Lu2GeO5 in C2/c | HSE06 | cell volume per atom 14 Å³/atom
Ni2SbTe2 in P63/mmc | r2SCAN+rVV10 | cell volume per atom 21 Å³/atom [lab value: volume 20.75 Å³/atom (diffraction)]
Zn2Ti3O8 in P4332 | HSE06 | cell volume per atom 11 Å³/atom
magnesium cadmium zinc sulfide MgCdZn2S4 in I-42m | r2SCAN+rVV10 | cell volume per atom 21 Å³/atom
intermetallic Nb4Au in R-3m | r2SCAN | cell volume per atom 18 Å³/atom
Ag2H3C6O4SCl in P2_1/c | r2SCAN+rVV10 | cell volume per atom 12 Å³/atom [lab value: volume 12.55 Å³/atom (295 K, diffraction)]
TiSi2O6 in C2/c | r2SCAN+rVV10 | cell volume per atom 12 Å³/atom
Ca3Bi2O in Pbam | r2SCAN+rVV10 | cell volume per atom 26 Å³/atom
yttrium iridium silicide YIrSi in Pnma | r2SCAN+rVV10 | cell volume per atom 18 Å³/atom
Sr16Y7InTa8O48 in I4/m | r2SCAN | cell volume per atom 14 Å³/atom
intermetallic Tb2AgZn in P4/mmm | r2SCAN+rVV10 | cell volume per atom 23 Å³/atom
scandium tantalum sulfide ScTa2S4 in Imm2 | r2SCAN | cell volume per atom 18 Å³/atom